We ran r2SCAN on GaAl2P3 (space group C222) and found that its volume is 20.5 Å³ per atom.

When BaSrCdSb2 (space group No. 8) is calculated with PBEsol+D3(BJ), the volume is 32.7 Å³ per atom.

When Cu2CdSnSeTe3 (space group No. 8) (-3% uniaxial strain along [010]) is calculated with LDA, the volume is 27.2 Å³ per atom.

We ran LDA on ZrNiCuSi2 (space group I-4m2) (-1.2% uniaxial strain along [100]) and found that its volume is 13.3 Å³ per atom.

We ran LDA on K2TaNbO6 (space group No. 160) and found that its volume is 12.3 Å³ per atom.

When Au2BrI (space group P-421m) (+0.5% uniaxial strain along [110]) is calculated with HSE06+D3(BJ) (remark: doubtful: it relaxed to a cell whose proportions differ from the given one's by over 8%), the volume is 29.0 Å³ per atom.

When Pb2Sn2Se2STe (space group Pmmm) is calculated with r²SCAN+rVV10, the volume is 28.4 Å³ per atom.

We ran TM on Ta2CoAl3 (space group R-3m) (+0.5% uniaxial strain along [11-20]) and found that its volume is 14.4 Å³ per atom.

We ran PBEsol on PbMgCd2TeSSe2 (space group No. 1) and found that its volume is 29.1 Å³ per atom.

When Hf3Ti3Mo2Ga4 (space group C2/m) is calculated with HSE06, the volume is 17.0 Å³ per atom.

When Cs2SrF4 (space group No. 139) (+0.5% biaxial strain in the (001) plane) is calculated with BLYP, the volume is 26.0 Å³ per atom.

We ran HSE06 on Mg6NPAs2 (space group No. 225) and found that its volume is 17.9 Å³ per atom.

When CaRu2GeAs (space group No. 107) is calculated with PBEsol, the volume is 17.6 Å³ per atom.

In experiments on unstrained Ag3Sn (Pmmn), the volume is 18.49 Å³/atom (diffraction). We ran MACE-MPA-0 (machine-learned potential) on epsilon-Ag3Sn (space group No. 59) (-2% biaxial strain in the (001) plane) and found that its volume is 19.2 Å³ per atom.

We ran r²SCAN+D3(BJ)-ATM on MgCdHg2S4 (space group No. 6) and found that its volume is 24.7 Å³ per atom.

When PdHgF6 (space group No. 148) is calculated with PET-OMat-S (machine-learned potential), the volume is 15.0 Å³ per atom.